DFT results

Task: estimate the HSE06 result for beta-Ca2SiO4 (P21/c).
Answer: electronic contribution to the dielectric constant 2.98, refractive index 1.73, refractive index anisotropy (Δn) 0.024, sub-bandgap reflectance 0.071 and electronic part of the polarisability (αel) 8.14 Å³ per formula unit
When it is measured, the refractive index is 1.715 (β (larnite), at 589 nm) and the size of the birefringence is 0.016 (β).

Task: estimate the r2SCAN result for GeNb2O6 (Cc).
Answer: electronic contribution to the dielectric constant 5.85, ionic dielectric constant 30.9, refractive index 2.42, refractive index anisotropy (Δn) 0.195, sub-bandgap reflectance 0.172 and electronic part of the polarisability (αel) 16.9 Å³ per formula unit

Q: What does r2SCAN give for Ba3In2O6 (I4/mmm)?
A: The electronic contribution to the dielectric constant is 4.25, the ionic dielectric constant is 18.0, the refractive index is 2.06, the refractive index anisotropy (Δn) is 0.065, the sub-bandgap reflectance is 0.120 and the electronic part of the polarisability (αel) is 23.7 Å³ per formula unit.

Q: What does r²SCAN and r²SCAN+rVV10 give for TmAgP2Se6 (P-31c)?
A: The electronic contribution to the dielectric constant is 6.93, the ionic dielectric constant is 4.29, the refractive index is 2.63, the refractive index anisotropy (Δn) is 0.469, the sub-bandgap reflectance is 0.202 and the electronic part of the polarisability (αel) is 39.7 Å³ per formula unit.

Q: What does r2SCAN give for NaNb3O8 (Pmmn)?
A: The electronic contribution to the dielectric constant is 3.96, the ionic dielectric constant is 12.6, the refractive index is 1.99, the refractive index anisotropy (Δn) is 0.251, the sub-bandgap reflectance is 0.109 and the electronic part of the polarisability (αel) is 20.2 Å³ per formula unit.

Task: estimate the r²SCAN and HSE06 result for Sr2Cu(SeO3)3 (P-1).
Answer: electronic contribution to the dielectric constant 3.21, ionic dielectric constant 5.35, refractive index 1.79, refractive index anisotropy (Δn) 0.054, sub-bandgap reflectance 0.080 and electronic part of the polarisability (αel) 22.7 Å³ per formula unit

Q: What does HSE06 give for wadsleyite (Mg2SiO4) (Imma)?
A: The electronic contribution to the dielectric constant is 2.84, the refractive index is 1.68, the refractive index anisotropy (Δn) is 0.015, the sub-bandgap reflectance is 0.065 and the electronic part of the polarisability (αel) is 6.10 Å³ per formula unit.
When it is measured, the refractive index is 1.702 (β, polycrystal, at 589 nm, mean index, very fine-grained pseudo-isotropic sample). When Mg2SiO4 (forsterite, Pnma) is measured, the size of the birefringence is 0.035 (at 589 nm).

Task: estimate the r²SCAN and r²SCAN+rVV10 result for CdTe (P6422).
Answer: electronic contribution to the dielectric constant 9.92, ionic dielectric constant 7.79, refractive index 3.15, refractive index anisotropy (Δn) 0.346, sub-bandgap reflectance 0.268 and electronic part of the polarisability (αel) 11.0 Å³ per formula unit
In the lab, CdTe (F-43m) shows a refractive index of 2.75 (at 1400 nm). In the lab, CdTe (zincblende, F-43m) shows an electronic permittivity of 7.1 (300 K).

Q: What does HSE06 give for α-Ga4GeO8?
A: The electronic contribution to the dielectric constant is 3.46, the refractive index is 1.86, the refractive index anisotropy (Δn) is 0.074, the sub-bandgap reflectance is 0.091 and the electronic part of the polarisability (αel) is 15.2 Å³ per formula unit.

Task: estimate the HSE06 result for Hg2GeO4 (Fddd).
Answer: electronic contribution to the dielectric constant 4.14, refractive index 2.03, refractive index anisotropy (Δn) 0.238, sub-bandgap reflectance 0.116 and electronic part of the polarisability (αel) 12.7 Å³ per formula unit

Q: What does r2SCAN give for Sr7CaPt2O12 (R32)?
A: The electronic contribution to the dielectric constant is 4.23, the ionic dielectric constant is 9.03, the refractive index is 2.06, the refractive index anisotropy (Δn) is 0.066, the sub-bandgap reflectance is 0.120 and the electronic part of the polarisability (αel) is 39.7 Å³ per formula unit.

Q: What does r²SCAN and r²SCAN+rVV10 give for Ba3OSe2 (C2/c)?
A: The electronic contribution to the dielectric constant is 4.48, the ionic dielectric constant is 9.70, the refractive index is 2.12, the refractive index anisotropy (Δn) is 0.032, the sub-bandgap reflectance is 0.128 and the electronic part of the polarisability (αel) is 25.0 Å³ per formula unit.

Task: estimate the r2SCAN result for Ba2CdUO6 (Fm-3m) (remark: has imaginary modes).
Answer: electronic contribution to the dielectric constant 4.34, refractive index 2.08, refractive index anisotropy (Δn) 0.000, sub-bandgap reflectance 0.124, electronic part of the polarisability (αel) 20.4 Å³ per formula unit and highest polar longitudinal optical phonon frequency 691 cm⁻¹

Q: What does r²SCAN+U+rVV10 and HSE06 give for MnI2 (P-3m1)?
A: The electronic contribution to the dielectric constant is 4.52, the ionic dielectric constant is 3.86, the refractive index is 2.13, the refractive index anisotropy (Δn) is 0.185, the sub-bandgap reflectance is 0.130 and the electronic part of the polarisability (αel) is 13.1 Å³ per formula unit.

Task: estimate the r2SCAN result for Ba5Si8O21 (C2/c) (remark: has imaginary modes).
Answer: electronic contribution to the dielectric constant 2.66, refractive index 1.63, refractive index anisotropy (Δn) 0.023, sub-bandgap reflectance 0.057, electronic part of the polarisability (αel) 45.4 Å³ per formula unit and highest polar longitudinal optical phonon frequency 1201 cm⁻¹

Q: What does HSE06 give for Na5VO5 (Pbcm)?
A: The electronic contribution to the dielectric constant is 2.71, the refractive index is 1.65, the refractive index anisotropy (Δn) is 0.016, the sub-bandgap reflectance is 0.060 and the electronic part of the polarisability (αel) is 13.0 Å³ per formula unit.

Task: estimate the HSE06 result for half-Heusler NbCoSn.
Answer: electronic contribution to the dielectric constant 20.5, refractive index 4.52, refractive index anisotropy (Δn) 0.000, sub-bandgap reflectance 0.407 and electronic part of the polarisability (αel) 10.8 Å³ per formula unit

Q: What does r2SCAN give for pyrochlore Y2Ti2O7?
A: The electronic contribution to the dielectric constant is 5.38, the ionic dielectric constant is 213, the refractive index is 2.32, the refractive index anisotropy (Δn) is 0.000, the sub-bandgap reflectance is 0.158 and the electronic part of the polarisability (αel) is 18.2 Å³ per formula unit.
When Y2Ti2O7 (Fd-3m) is measured, the refractive index is 2.34 (quoted bulk value).

Q: What does r2SCAN give for Sr2HfZrO6 (Fm-3m) (remark: has imaginary modes)?
A: The electronic contribution to the dielectric constant is 4.14, the refractive index is 2.03, the refractive index anisotropy (Δn) is 0.000, the sub-bandgap reflectance is 0.116, the electronic part of the polarisability (αel) is 17.2 Å³ per formula unit and the highest polar longitudinal optical phonon frequency is 762 cm⁻¹.

Task: estimate the HSE06 result for BaAg2SiSe3S (P1).
Answer: electronic contribution to the dielectric constant 6.05, refractive index 2.46, refractive index anisotropy (Δn) 0.186, sub-bandgap reflectance 0.178 and electronic part of the polarisability (αel) 29.9 Å³ per formula unit

Task: estimate the HSE06 result for AgCuZnF6 (P-31c).
Answer: electronic contribution to the dielectric constant 5.99, refractive index 2.45, refractive index anisotropy (Δn) 0.180, sub-bandgap reflectance 0.176 and electronic part of the polarisability (αel) 17.3 Å³ per formula unit

Task: estimate the r²SCAN and HSE06 result for CsCr5S8 (C2/m).
Answer: electronic contribution to the dielectric constant 7.68, ionic dielectric constant 4.01, refractive index 2.77, refractive index anisotropy (Δn) 0.322, sub-bandgap reflectance 0.221 and electronic part of the polarisability (αel) 44.5 Å³ per formula unit

Task: estimate the r²SCAN+U and HSE06 result for Cr3(PO4)2 (P-1).
Answer: electronic contribution to the dielectric constant 3.11, ionic dielectric constant 3.54, refractive index 1.76, refractive index anisotropy (Δn) 0.065, sub-bandgap reflectance 0.076 and electronic part of the polarisability (αel) 15.3 Å³ per formula unit

Task: estimate the HSE06 result for Sm2CoMnO6 (P21/c).
Answer: electronic contribution to the dielectric constant 5.66, refractive index 2.38, refractive index anisotropy (Δn) 0.041, sub-bandgap reflectance 0.166 and electronic part of the polarisability (αel) 16.5 Å³ per formula unit